When BaAg2Al in R-3m is calculated with PBEsol (remark: without LO-TO splitting), the highest zone-center phonon frequency is 258 cm-1. We ran PBEsol on rock-salt indium monoselenide (+2.25% biaxial strain in the (001) plane, other dimensions held) (remark: without LO-TO splitting) and found that its highest zone-center phonon frequency is 104 cm-1. Experimentally, unstrained InSe (γ (3R), R3m) has a highest zone-centre phonon of 225 cm⁻¹ (single crystal, A1 nonpolar mode, Raman scattering). We ran MACE-MPA-0 (machine-learned potential) on InPd3 in Pm-3m (+1.5% biaxial strain in the (111) plane, other dimensions held) (remark: without LO-TO splitting) and found that its highest zone-center phonon frequency is 158 cm-1. When K3SH in Pm-3m is calculated with HSE06 (remark: without LO-TO splitting), the highest zone-center phonon frequency is 828 cm-1. When BeOsSn in I4mm is calculated with PBEsol (remark: without LO-TO splitting), the highest zone-center phonon frequency is 445 cm-1. When SnGeSi6 in P-42m (+1.2% biaxial strain in the (001) plane) is calculated with r2SCAN (remark: without LO-TO splitting), the highest zone-center phonon frequency is 465 cm-1. We ran HSE06 on La2Pd2Sn in Immm (remark: without LO-TO splitting) and found that its highest zone-center phonon frequency is 152 cm-1. We ran PBEsol on IrTi5 in P4/mmm (remark: without LO-TO splitting) and found that its highest zone-center phonon frequency is 312 cm-1. When InGa3As2Sb2 in Amm2 (at 4 GPa) is calculated with r2SCAN (remark: without LO-TO splitting), the highest zone-center phonon frequency is 251 cm-1. When ST12 germanium (+2.25% shear strain between [110] and [001]) is calculated with PBEsol (remark: without LO-TO splitting), the highest zone-center phonon frequency is 283 cm-1. In the lab, unstrained Ge (diamond, Fd-3m) shows a highest zone-centre phonon of 300.7 cm⁻¹ (single crystal, 298 K, Raman scattering). When SrMgSn2Al in I-4m2 is calculated with PET-OMAD-S (machine-learned potential) (remark: without LO-TO splitting), the highest zone-center phonon frequency is 246 cm-1. We ran PBEsol on Mg2SiO4 in I-42d (remark: without LO-TO splitting) and found that its highest zone-center phonon frequency is 934 cm-1. Experiment gives Mg2SiO4 (spinel, Fd-3m) a highest zone-centre phonon of 837 cm⁻¹ (powder, micro-Raman).